GGA-PBEsol gives monoclinic Bi2ZnO4 (space group C2/m, monoclinic) an effective mass of electrons of 0.51 m0.

SevenNet-0 (machine-learned potential) gives hexagonal AuV4C2S (space group P-6m2, hexagonal) a volume of 12 A^3/atom.

DFT-LDA gives the point defect C_B (site 2 of 2) in monoclinic boron disulfide (space group P21/c, monoclinic) (1 of 8 replaced) a total magnetization of the cell of 1 μ_B and a largest local magnetic moment (spin contribution) of 0.450 μ_B.

GGA-PBEsol predicts that rhombohedral Ni3PdCo (11-20) (space group R3m, rhombohedral) (5.1 Å thick layer) has a magnetization M of 0.9 Bohr magnetons per atom.

GGA-PBEsol gives S substituting for P (next to 3 Fe and 6 Ti) in TiFeP (space group P-62m) (1 in 9) a density of electronic states g(E) within roughly 0.4 eV on either side of the Fermi level of 0.742 states/eV per atom.

rev-vdW-DF2 predicts that tetragonal NiIrBaAs2 (100) (space group I-4m2, tetragonal) (4.0 Å thick layer) has a calculated band gap Eg of 0.0 eV.

optPBE-vdW predicts that a (101) film of Fe8N (about 8 Å thick) has a magnetization M of 2.1 Bohr magnetons per atom.

r2SCAN+D3(BJ) gives the point defect As_S (site 4 of 4) in trigonal Sn3VS4Te4 (space group P3m1, trigonal) (1 of 12 replaced) (remark: doubtful: it includes the strain energy of another functional's geometry) a substitution energy E_sub of 1.6 eV.

HSE predicts that tetragonal InSc2YC (space group P4/mmm, tetragonal) has a density of electronic states g(E) within roughly 0.4 eV on either side of the Fermi level of 0.146 states/eV per atom, a shear modulus (VRH average) of 83.66 GPa, a polycrystalline Young's modulus (Hill) of 195.1 GPa, a C11 of 208.0 GPa, a C12 of 54.67 GPa and a C13 of 32.78 GPa.

HSE predicts that tetragonal AlPt2Mg (110) (space group P4/mmm, tetragonal) (10.2 Å thick layer) has a work function φ of 4.5 eV.

HSE predicts that a (110) slab of Bi3SbS6 (~8 Å thick, indexed on the ordered crystal's axes, outermost S replaced by Se) has a CBM depth below vacuum of 4.3 eV.

r²SCAN predicts that TaMoC2 (space group P2) has a density of electronic states g(E) within roughly 0.4 eV on either side of the Fermi level of 0.570 states/eV per atom, a shear modulus (VRH average) of 181.1 GPa, a polycrystalline Young's modulus (Hill) of 459.3 GPa, a ν (Hill average) of 0.269, a longitudinal sound velocity vl (polycrystalline) of 7.067 km s⁻¹ and a polycrystalline shear wave velocity of 3.976 km s⁻¹.

r²SCAN gives cubic MoCs2Br6 (space group Fm-3m, cubic) an a-axis length of 10.82 Å. In the lab, it shows a = 10.7 Å (cubic).

r²SCAN predicts that orthorhombic Ga3AgAu4Sr2 (space group C222, orthorhombic) has an a-axis length of 6.367 Å, a lattice parameter b of 6.369 Å and a c of 10.78 Å.

r²SCAN gives the point defect Co_Sn in chalcopyrite cadmium tin diarsenide (1 of 8 replaced) an a-axis length of 6.112 Å, a c of 11.81 Å, a mean distance between the dopant and its 4 nearest neighbours of 2.322 Å and a relative change in volume per atom of -2.845 %.

r2SCAN+SOC gives cubic ZnYMgCa (110) (space group F-43m, cubic) (7.8 Å thick layer) a calculated band gap Eg of 0.0 eV.

GGA-PBEsol gives tetragonal AgLa4Mg3 (space group P4/mmm, tetragonal) a density of electronic states g(E) within roughly 0.4 eV on either side of the Fermi level of 1.021 states/eV per atom.

HSE gives MgCd3Zn2Te2Se4 (space group Cm) a formation energy referenced to the Cm phases of MgCd3Zn2Se6 and MgCd3Zn2Te6 of 14.45 meV/atom.

r²SCAN predicts that the point defect Bi_Se in tetragonal copper cadmium germanium selenide (1 of 16 replaced) has an a-axis length of 5.787 Å, a c of 11.23 Å, a mean distance between the dopant and its 4 nearest neighbours of 2.688 Å and a relative change in volume per atom of 1.830 %.

PBEsol+DMFT predicts that an ultrathin sheet of monoclinic RhInF6 (space group C2/m, monoclinic) (1 ML) has a calculated band gap Eg of 2.9 eV.

GGA-PBEsol predicts that monoclinic FeYF6 (space group C2/m, monoclinic) (remark: doubtful) has a hole conductivity effective mass (directional harmonic mean) of 2.434 m0.

MACE-MPA-0 (machine-learned potential) predicts that cubic SnInZn (110) (space group F-43m, cubic) (4.6 Å thick layer) has a surface energy per unit area of 0.4 J m-2.

HSE gives tetragonal iron disilicide (101) (space group P4/mmm, tetragonal) (4.8 Å thick layer) a work function φ of 4.4 eV. In experiments on FeSi2 (Cmce), the work function is 4.7 eV (film, ultraviolet photoelectron spectroscopy).

HSE predicts that the point defect v_Se (q = 0) in orthorhombic Al2SSe2 (space group Imm2, orthorhombic) (45-atom supercell) has a calculated maximum bandgap in the neighbourhood of the Fermi energy of 2.188 eV and a calculated HOMO-LUMO gap of 2.188 eV.

r²SCAN gives the (100) surface of In3BiTe4 (space group I4/mmm) (12.5 Å film) a ⟨dNN⟩ of 3.042 Å, a separation of the film's two opposite outermost atomic planes of 9.910 Å and a shortest interatomic distance of 2.932 Å.

AM05 predicts that rhombohedral RuLu6O12 (space group R-3, rhombohedral) has a density of electronic states g(E) within roughly 0.4 eV on either side of the Fermi level of 0.358 states/eV per atom, a spin polarization ratio near the Fermi energy of 48.50 % and a largest local magnetic moment (spin contribution) of 1.327 μ_B.

r²SCAN gives monoclinic PtPdLa3Ge2 (space group C2/c, monoclinic) a formation energy from the elements of -1.0 eV/atom.

r²SCAN gives the point defect Ga_P (q = 0) (site 2 of 5) in orthorhombic AlGa5P5Sb (space group Pmm2, orthorhombic) (24-atom supercell) (remark: doubtful) a total magnetization of the cell of 0.403 μ_B and a largest local magnetic moment (spin contribution) of 0.079 μ_B.

GGA-PBEsol gives the point defect H_i (q = 0) in tetragonal AlLa2Ge2 (space group P4/mbm, tetragonal) (30-atom supercell) a density of electronic states g(E) within roughly 0.4 eV on either side of the Fermi level of 0.494 states/eV per atom.

optB86b-vdW gives rhombohedral IrCuS2 (11-20) (space group R-3m, rhombohedral) (3.6 Å thick layer) (remark: doubtful: it includes the strain energy of another functional's geometry) a surface energy per unit area of 1.0 J m-2.

r²SCAN gives tetragonal Mn3Nb2Ta (110) (space group P4/mmm, tetragonal) (6.4 Å thick layer) a density of electronic states g(E) within roughly 0.2 eV on either side of the Fermi level of 0.746 states/eV per atom, a spin polarization ratio near the Fermi energy of -18.06 % and a largest local magnetic moment (spin contribution) of 3.095 μ_B.

r²SCAN predicts that tetragonal Al5ZnCo4 (110) (space group P4/mmm, tetragonal) (4.0 Å thick layer) has a ⟨dNN⟩ of 2.449 Å, a separation of the film's two opposite outermost atomic planes of 2.158 Å and a shortest interatomic distance of 2.410 Å.